DFT results

Calculations on Fe2S3 (R-3) with MACE-MPA-0 (machine-learned potential) yield a ΔHf of -0.37 eV per atom.
Calculations on Sc3ZrNi2 (P4/mmm) with r2SCAN meta-GGA yield a ΔHf of -0.30 eV per atom.
With r2SCAN meta-GGA, we obtain for MgIn2SeSTe2 (Pc) a ΔHf of -0.78 eV per atom.
Calculations on LuIrSi3 (I4mm) with r2SCAN meta-GGA yield a ΔHf of -0.74 eV per atom.
With DFT (PBEsol), we obtain for In2Cu2Sn3 (I4/mmm) a ΔHf of 0.09 eV per atom.
With PET-MAD-S 1.6 (machine-learned potential), we obtain for TaRh2Al (P4/mmm) a ΔHf of -0.82 eV per atom.
Calculations on ThCuNO (P4/nmm) with MACE-MPA-0 (machine-learned potential) yield a ΔHf of -1.63 eV per atom.
Calculations on Cu2CdZrTe4 (Aem2) with r2SCAN meta-GGA yield a ΔHf of -0.38 eV per atom.
With RPA@r2SCAN, we obtain for AsSeBr (P63mc) a ΔHf of -0.31 eV per atom.
With PET-OMAD-S (machine-learned potential), we obtain for HfRhPb (Pnma) a ΔHf of -0.32 eV per atom.
Calculations on Ge2Sb2Se5 (P-3m1) (P-3m1-type order, 43% pairs of dissimilar atoms) with r2SCAN+rVV10 yield a ΔHf of -0.22 eV per atom.
With DFT (PBEsol), we obtain for Li3LuAs2 (P-3m1) a ΔHf of -0.97 eV per atom.
Calculations on Hf4Pd4TlInSb2 (I-4) with r2SCAN+rVV10 (remark: doubtful: it includes the strain energy of another functional's geometry) yield a ΔHf of -0.68 eV per atom.
With PET-OMat-S (machine-learned potential), we obtain for CuPdAu2In (P3m1) a ΔHf of -0.17 eV per atom.
With MACE-MPA-0+D3(BJ) (machine-learned potential), we obtain for As4SeO7 (P-1) a ΔHf of -1.14 eV per atom.
With optPBE-vdW, we obtain for Ga2AsBi (I-42d) a ΔHf of -0.14 eV per atom.
With DFT (PBEsol), we obtain for In2Ga2Se3S (Fmm2) a ΔHf of -0.48 eV per atom.
Calculations on Ni3AuSn2 (P3m1) with HSE06 hybrid DFT (remark: doubtful: it includes the strain energy of another functional's geometry) yield a ΔHf of -0.14 eV per atom.
With DFT (PBEsol), we obtain for Cr7Si (I4/mmm) a ΔHf of -0.13 eV per atom.
With rev-vdW-DF2, we obtain for LaHBrI (P3m1) a ΔHf of -1.70 eV per atom.
Experimentally, KH2PO4 (I-42d) has a formation enthalpy of -1568.3 kJ/mol (298 K). Calculations on ferroelectric KH2PO4 with MACE-MPA-0 (machine-learned potential) yield a ΔHf of -2.02 eV per atom.
With RPA@r2SCAN, we obtain for Pb2HfTiO6 (Fm-3m) a ΔHf of -2.60 eV per atom.
Calculations on SnAu2SbBi2 (Cm) with optPBE-vdW (remark: doubtful: it includes the strain energy of another functional's geometry) yield a ΔHf of 0.01 eV per atom.
With r2SCAN+D3(BJ), we obtain for TiV3In2Si2 (P3m1) a ΔHf of -0.01 eV per atom.
Calculations on KFe2S2 (I4/mmm) with PET-OMat-S (machine-learned potential) yield a ΔHf of -0.68 eV per atom.
Calculations on TiW3S4Se4 (P3m1) with GAM (remark: doubtful: it includes the strain energy of another functional's geometry) yield a ΔHf of -0.31 eV per atom.
Calculations on BaAuGe3 (I4mm) with SOGGA11 yield a ΔHf of -0.57 eV per atom.
Calculations on Mo2Se3Te (P-1) (P-1 order with 46% unlike pairs) with r2SCAN meta-GGA (remark: doubtful: it includes the strain energy of another functional's geometry) yield a ΔHf of -0.52 eV per atom.
With PET-MAD-S 1.6 (machine-learned potential), we obtain for Sc6SnTe4S (C2/m) a ΔHf of -1.35 eV per atom.
With DFT (PBEsol), we obtain for BeAu2SiTeSe3 (P1) a ΔHf of -0.20 eV per atom.
As measured, FePt (P4/mmm) has a formation enthalpy of -45.9 kJ/mol, or -0.238 eV per atom (give or take 0.02). Calculations on fct FePt with SCAN+rVV10 yield a ΔHf of -0.47 eV per atom.
With RPA@r2SCAN, we obtain for Nb2MoAl (Fm-3m) (remark: doubtful: it includes the strain energy of another functional's geometry) a ΔHf of -0.10 eV per atom.